DFT results

calcium fluoride (CaF2) (Fm-3m) by GW (G0W0@PBE) → calculated band gap Eg 10.7 eV; vs observed: band gap 12.0 eV
indium phosphide (InP), (110) in-plane biaxial strain of -1% by GW (G0W0@PBE) → calculated band gap Eg 1.3 eV; vs observed: unstrained InP (zinc blende, F-43m): band gap 1.34 eV (300 K)
NaNCO (R3m), under 4 GPa pressure by HSE06@PBE → calculated band gap Eg 6.1 eV
HfSiC2 (R3m) by GGA-PBEsol → calculated band gap Eg 1.2 eV
NaCl-type cesium iodide by WC → calculated band gap Eg 4.0 eV; vs observed: CsI (phase not stated): band gap 6.2 eV (Tl-activated, approximate)
MgCdZnS3 (P3m1) by GW (G0W0@PBE) → calculated band gap Eg 2.8 eV
LiBO2 (I-42d), +1.5% biaxial strain in the (001) plane, other dimensions held by GGA-PBE → calculated band gap Eg 7.8 eV; vs observed: unstrained LiBO2 (P21/c): optical gap 7.56 eV (vacuum-UV transmission cutoff)
BeCdSSe (P3m1), -2.25% (0001) biaxial strain, out-of-plane dimension fixed by GW (G0W0@PBE) → calculated band gap Eg 1.9 eV